First-principles data

With r²SCAN+rVV10, we obtain for the (001) epsilon-InAu₃ surface (same facet, different termination) a surface energy σ of 0.93 J/m².
With r²SCAN+rVV10, we obtain for trigonal LaTlTeSe [P3m1] a crystallographic density D_x of 6.55 g/cm3, an energy relative to competing phases of 70 meV/atom and an E_coh of 4.39 eV/atom.
Calculations on monoclinic Pb₆HBr₁₃ [C2/m] with r²SCAN+rVV10 yield a net magnetic moment μ of 0.00 Bohr magnetons per atom.
As measured, CuAlO2 (R-3m) has a bulk modulus of 200 GPa (high-pressure X-ray diffraction). With DFT (r2SCAN), we obtain for delafossite copper aluminum oxide [R3̄m] a K_0 of 188 GPa.
Calculations on the (001) surface of RbIr2Ge2 [I4/mmm] with DFT (r2SCAN) yield a workfunction of 1.47 eV.
With DFT (r2SCAN), we obtain for orthorhombic NaSiCN₃ [Pca2₁] a crystallographic density D_x of 2.29 g/cm3 and an energy relative to competing phases of 22 meV/atom.
With DD-RSH-CAM with spin-orbit coupling, we obtain for trigonal ZnMgSeS [P3m1] a calculated E_g of 3.85 eV.
With HSE06+D3, we obtain for Cu2AlTeI3 [Cm] a calculated E_g of 2.52 eV.
Calculations on HfO2: polar orthorhombic HfO2 with 1 La and 2 O added, and 1 Hf removed, in charge state −1, structure 3b1dab with PBEsol yield an energy relative to the starting structure of -0.24 eV.
Calculations on rhombohedral intermetallic LaCo₃ [R3̄m] with DFT (r2SCAN) yield a maximum on-site magnetic moment of 1.82 Bohr magnetons, a μ_0M of 0.00 T, an unsigned degree of spin polarisation at E_F of 0.0 % and an E(lowest non-FM order) − E(FM) of -9 meV per magnetic atom.
Calculations on rhombohedral strontium uranate [R3̄m] (element: O, temperature: 1200, vacancies: 2) with PET-OMat corrected by r²SCAN, by classical dynamics yield a log₁₀ of the oxygen self-diffusion coefficient (or its upper limit) from molecular dynamics with a DFT-corrected interatomic potential at 1200 K with 2% of O sites vacant of -5.68 cm²/s and a logarithm of the oxygen ion conductivity (or its upper limit) at 1200 K with 2% vacancies on the oxygen sublattice of 0.31 log₁₀ of S/cm.
With hybrid DFT (HSE06), we obtain for cubic osmium zinc hydride (OsZn₂H₆) [Fm3̄m] a calculated E_g^dir of 3.58 eV.
Calculations on CsSnBr3 [P4/mbm] with r²SCAN+rVV10 yield a net magnetic moment μ of 0.00 Bohr magnetons per atom.
Calculations on the (001) surface of tetragonal cesium rhodium boride (CsRh₂B₂) [I4/mmm] (same facet, different termination) with r²SCAN+rVV10 yield a surface energy σ of 0.80 J/m².
With r²SCAN+rVV10, we obtain for orthorhombic cesium ytterbium iodide (Cs₂YbI₄) [Cmce] (ISPIN = 1) a calculated E_g^dir of 1.01 eV.
Calculations on Si: silicon with 2 Pt and 2 H added, structure eb4012 with PBEsol yield an energy relative to the starting structure of 0.05 eV.
With PBE spin-spin tensor, we obtain for NV⁻ in 3C-SiC with cap C and side Ge and back Sn at (−2, +2, +2)% strain a zero-field splitting parameter D of 1744 MHz and a zero-field splitting parameter E of 44.0 MHz.
With hybrid DFT (HSE06), we obtain for LiBe4AlN4 [P-3m1] a calculated E_g of 5.35 eV.
With DFT (r2SCAN), we obtain for triclinic ZrSr₄Te₂O₁₂ [P1̄] a crystallographic density D_x of 5.64 g/cm3, an energy relative to competing phases of 12 meV/atom and an E_coh of 5.26 eV/atom.
With DFT (PBEsol), we obtain for Cs2BaW2O8 [R-3m] a heat of formation of -2.44 eV/atom.
With DFT (r2SCAN), we obtain for cubic sodium lithium chloride (NaLi₃Cl₄) [Pm3̄m] a heat of formation of -2.05 eV/atom.
Calculations on Zn zeolitic imidazolate framework (position 2: Cl, positions 4 and 5: H) with PBE-D3 yield a bulk modulus B of 8.96 GPa, a refraction index of 1.352 and an ε_static of 2.08.
Calculations on K3ScBr6 [C2] with hybrid DFT (HSE06) yield a calculated E_g^dir of 4.88 eV.
Calculations on the AuGa₂ (C₁) structure at a richness in gallium of 0.2 with PBE (five facets) yield an area fraction of the dominant facets of 70.9 %.
Calculations on orthorhombic LiSi₂N₃ [Cmc2₁] with DFT (r2SCAN) yield a crystallographic density D_x of 3.00 g/cm3, an energy relative to competing phases of -108 meV/atom and an E_coh of 5.54 eV/atom.
Calculations on the (001) tetragonal Lu₂NI₂F surface [P4̄m2] with r²SCAN+rVV10 yield an ionization potential of 5.69 eV.
Measurements on SrBi2O6 (P-31m) find a band gap of 1.93 eV (PbSb2O6 type). With an optimally tuned hybrid with spin-orbit coupling, we obtain for trigonal strontium bismuth oxide (SrBi₂O₆) [P3̄1m] a calculated E_g of 3.33 eV.
With DFT (r2SCAN), we obtain for hexagonal yttrium nickel phosphide (YNiP) [P6₃/mmc] a net magnetic moment μ of 0.00 Bohr magnetons per atom.
Calculations on tetragonal CdLi₂SiS₄ [I4̄2m] with r²SCAN+rVV10 yield a mean atomic volume of 20.2 Å^3/atom.
With DFT (r2SCAN), we obtain for orthorhombic erbium copper silicide (Er₃Cu₄Si₄) [Immm] (remark: 4f levels left out) a calculated E_g of 0.00 eV.
Calculations on tetragonal intermetallic BaCaPd [P4/nmm] with DFT (r2SCAN) yield a net magnetic moment μ of 0.00 Bohr magnetons per atom.
With hybrid DFT (HSE06), we obtain for rhombohedral thorium nitride iodide [R3̄m] a calculated E_g^dir of 2.88 eV.